Simulation summary

When Mo₅Ta in #65 (+2% equibiaxial strain in (001)) is calculated with EAM (force field), the strain energy per atom is 15.84 meV/atom and the average in-plane normal stress (+ tensile, − compressive) is 7.671 GPa. When WMoHg₂O₈ in #5 is calculated with r²SCAN, the V/N is 14 A^3/atom. We ran r²SCAN on Zn₂Ca₂AsS₂Cl in #44 and found that its V/N is 22 A^3/atom. We ran r²SCAN on In₂CsRbSe₄ in #187 and found that its formation energy is -1.0 eV per atom. When ZnCN2 in R-3m is calculated with OFR2 (remark: doubtful), the hole effective mass mh* harmonically averaged over directions is 0.848 m0. We ran rev-vdW-DF2 on HfSi₂S₆ in #162 and found that its electron effective mass m* is 0.52 m0. When SnB₂TiS₆ in #148 (+0.5% equibiaxial strain in (0001)) is calculated with GLLB-SC, the calculated electronic band gap is 0.9 eV. When Sc3InBN5 in Imm2 is calculated with TASK, the calculated smallest direct gap is 1.404 eV. We ran GGA-PBEsol on ZnCd₃Se₂Te₂ in #38 and found that its hole effective mass mh* harmonically averaged over directions is 0.126 m0, its shear modulus (VRH average) is 16.44 GPa, its modulus of elasticity (Hill average) is 44.26 GPa, its isotropic Poisson ratio (VRH) is 0.346 and its polycrystalline longitudinal elastic wave velocity vl is 3.487 km s⁻¹. When PtIrBa₂O₆ in #225 is calculated with r²SCAN (remark: not the ground state; doubtful), the lattice parameter a is 8.169 Å and the average Pt-site bond length (6 nearest neighbors) is 2.096 Å. When W₆SiAs in #200 is calculated with GGA-PBEsol, the near-Fermi-level density of states (DOS, window half-width ≈ 0.2 eV) is 0.490 states/eV per atom, the shear modulus (VRH average) is 114.9 GPa, the modulus of elasticity (Hill average) is 303.6 GPa, the single-crystal elastic constant C11 is 475.8 GPa, the single-crystal elastic constant C12 is 187.1 GPa and the single-crystal elastic constant C44 is 98.54 GPa. When InRh in #166 is calculated with PET-OMAD-S (machine-learned potential), the V/N is 16 A^3/atom. Experimentally, InRh (Pm-3m) has a volume of 16.32 Å³/atom (diffraction). When LiBC₄As₄ in #215 is calculated with GGA-PBEsol, the hole effective mass mh* harmonically averaged over directions is 2.238 m0. When δ-GaSe in P63mc (+2% uniaxial strain along [11-20]) is calculated with GW (G0W0 from PBEsol), the calculated electronic band gap is 1.6 eV. In the lab, GaSe (P63mc) shows a band gap of 3.5 eV (film, 1 layer, 77 K, scanning tunnelling spectroscopy). We ran HSE on 3C-carborundum (+1.5% equibiaxial strain in (110)) and found that its calculated smallest direct gap is 5.490 eV. Measurements on unstrained SiC (cubic, F-43m) find a smallest direct gap of 6.0 eV (300 K). When Mg₄K₂Cs₂SbAs₃ in #107 is calculated with MS2, the calculated smallest direct gap is 1.464 eV. When KYRuH6 in F-43m is calculated with GGA-PBEsol, the electron effective mass m* is 0.69 m0. When CaSnO3 in R-3 is calculated with r²SCAN, the lattice parameter a is 5.502 Å, the c-axis length is 15.30 Å, the crystal density is 5.136 g/cc and the mean nearest-neighbor separation is 2.102 Å. Experiment gives CaSnO3 (R-3) a = 5.487, c = 15.287 Å (diffraction). Experiment gives CaSnO3 (perovskite type, Pnma) a density of 5.572 g/cm³ (X-ray cell volume). We ran HSE on ThLaN₂I in #11 (at 3 GPa) and found that its min. optical phonon freq. at Γ (imag. as negative) is 43.20 cm-1. When GaNaCs₂F₆ in #225 is calculated with B3LYP (remark: without LO-TO splitting), the top zone-centre optical mode is 482 cm-1. When rutile magnesium difluoride (starting from the rutile prototype) is calculated with GGA-PBEsol (remark: without LO-TO splitting), the top zone-centre optical mode is 507 cm-1. As measured, MgF2 (P42/mnm) has a highest zone-centre phonon of 511.2 cm⁻¹ (rutile, single crystal, 300 K, Raman spectroscopy). When rutile tungsten(IV) oxide (-0.5% equibiaxial strain in (100)) is calculated with WC, the near-Fermi-level density of states (DOS, window half-width ≈ 0.2 eV) is 0.242 states/eV per atom, the strain energy per atom is 0.709 meV/atom and the average in-plane normal stress (+ tensile, − compressive) is -1.884 GPa. When germanium disulphide in #137 is calculated with rev-vdW-DF2 (remark: without LO-TO splitting), the top zone-centre optical mode is 442 cm-1. We ran GGA-PBEsol on Mo3WO8 in Pm-3m (remark: doubtful: the cells may be in different spin or electronic states, so their differences needn't come from the stated change) and found that its net spin moment is 0.3 μ_B/atom.